Simulation summary

Cu2NiSe3 (P-6m2)
functional: PBE+rVV10L
net magnetic moment: 0.11 μB/atom

AlNO4 (P3221)
functional: GGA-PBEsol
shear modulus (Hill average): 36.59 GPa
Young's modulus (Hill average): 94.83 GPa
energy relative to the P3121 structure: -0.01 meV/atom
Poisson's ratio (Hill average): 0.296
longitudinal speed of sound in a polycrystal: 6.532 km/s

laurite (ruthenium disulphide), -0.75% biaxial strain in the (001) plane
functional: PET-OMat-S (machine-learned potential)
energy relative to the unstrained cell: 2.274 meV/atom
mean in-plane stress, positive in tension: -3.264 GPa

intermetallic MnRh2Lu (Fm-3m)
functional: GGA-PBE
net magnetic moment: 1.10 μB/atom

intermetallic Fe7Co6Ni (P2/m)
functional: WC
net magnetic moment: 2.19 μB/atom

Si5C3 (Pm)
functional: LAK
density of states within about 0.2 eV of the Fermi level: 0.223 states/eV per atom

zirconium niobium nitride Zr3NbN4 (Cmmm), +1.12% shear strain between [001] and [010]
functional: GGA-PBEsol
lowest optical phonon at the zone centre (negative if imaginary): 138.6 cm⁻¹

Mg2Br3I (P3m1), at 1 GPa
functional: r2SCAN+rVV10
volume: 27.1 Å³/atom

Hf2NbMoN4 (P-6m2), +1% biaxial strain in the (0001) plane
functional: GGA-PBEsol
strain normal to the (0001) plane: -0.637 %

Pd2GaSb (Pmn21)
functional: PET-MAD-S 1.6 (machine-learned potential)
formation energy: -0.52 eV/atom

AuAg2Br3 (Cmcm), on the lattice of AuAg2Cl3
functional: GGA-PBEsol
mean distance to the nearest neighbour: 2.587 Å
mean distance from the Br site to its first shell of neighbours: 2.662 Å

AsInS2Te (Imm2)
functional: PET-OMAD-S (machine-learned potential)
volume: 29.1 Å³/atom

Bi4Se3Te3 (Pm), +0.5% biaxial strain in the (001) plane
functional: SevenNet-0+D3(BJ) (machine-learned potential)
volume: 29.6 Å³/atom

simple cubic bismuth (Pm-3m)
functional: r2SCAN+D4
bulk modulus: 53 GPa
observed: Bi (I, R-3m): bulk modulus 31.5 GPa

elemental silver (Ag) (R-3m), at 4 GPa
functional: r²SCAN
density of states within about 0.2 eV of the Fermi level: 0.265 states/eV per atom
mean Fermi velocity: 13.66 10⁵ m/s

strontium calcium titanium oxide SrCaTi2O6 (I-42m), -1.2% biaxial strain in the (001) plane
functional: GGA-PBEsol
calculated band gap: 2.30 eV

In2GaAsSb2 (Pmn21), +2.4% uniaxial strain along [100]
functional: GGA-PBEsol
energy relative to the unstrained cell: 3.395 meV/atom
uniaxial stress, positive in tension: 1.449 GPa

lithium bismuthate (LiBiO3) (R-3c), -1% biaxial strain in the (0001) plane
functional: PBE0@PBE
calculated smallest direct gap: 2.280 eV
observed: unstrained LiBiO3 (Pccn): optical gap 1.63 eV (diffuse reflectance)

potassium molybdenum bromide K3MoBr6 (Fm-3m)
functional: r²SCAN
volume: 36.0 Å³/atom

Ga5P2As3 (Cm), +3% uniaxial strain along [100]
functional: GGA-PBEsol
hole mass (harmonic mean over directions): 0.118 m_e
energy relative to the unstrained cell: 7.796 meV/atom
uniaxial stress, positive in tension: 3.946 GPa

GaB5N4P2 (Amm2)
functional: PET-MAD-S 1.6+D3(BJ) (machine-learned potential)
volume: 11.8 Å³/atom

RbLiCu2Br6 (I-4m2), at 1.5 GPa
functional: PBE+D3(BJ)
calculated band gap: 0.00 eV

Hg4ZnS2Te3 (R3m)
functional: PET-OMat-S (machine-learned potential)
remark: without LO-TO splitting
highest zone-center phonon frequency: 250 cm-1

CoNiCu4 (R-3m)
functional: WC
density of states within about 0.2 eV of the Fermi level: 1.216 states/eV per atom
spin polarisation near the Fermi level: -55.98 %
largest spin moment on one atom: 1.517 μB

lithium platinum osmium oxide Li2PtOsO6 (R-3)
functional: MACE-MPA-0 (machine-learned potential)
elastic constant C44: 85.94 GPa
Poisson's ratio (Hill average): 0.284
longitudinal speed of sound in a polycrystal: 5.366 km/s
transverse speed of sound in a polycrystal: 2.946 km/s
elastic Debye temperature: 449.7 K

zinc(II) oxide (ZnO) (P63/mmc)
functional: PBE+D3(BJ)
remark: doubtful
volume: 14.0 Å³/atom
observed: ZnO (P63mc): volume 11.90 Å³/atom (293 K, diffraction)

ZrTiS2Se2, sheet, +0.5% uniaxial strain in its plane, at right angles to a shortest lattice vector
functional: GGA-PBEsol
lattice constant a: 3.543 Å
lattice constant b: 6.197 Å
mean distance to the nearest neighbour: 2.486 Å
height between the outermost atoms: 3.156 Å
shortest distance from Se to its first shell of neighbours: 2.557 Å
longest distance from Se to its first shell of neighbours: 2.662 Å

tantalum tungsten sulfide TaWS4 (P-6m2)
functional: PBE+D3(BJ)
volume: 18.1 Å³/atom

InS, sheet, -0.75% biaxial strain in its plane
functional: PBE0@PBE
ionization energy: 7.33 eV

molybdenum chromium silicide Mo3Cr3Si2 (R32), +3% uniaxial strain along [0001], other dimensions held
functional: revPBE
density of states within about 0.2 eV of the Fermi level: 0.658 states/eV per atom

N-phase sodium niobium oxide
functional: r²SCAN
shear modulus (Hill average): 52.59 GPa
Young's modulus (Hill average): 137.5 GPa
elastic constant C11: 219.4 GPa
elastic constant C12: 78.41 GPa
elastic constant C13: 68.92 GPa

scandium bismuth aluminum oxide ScBi2AlO6 (R-3)
functional: GGA-PBEsol
static dielectric constant: 63.0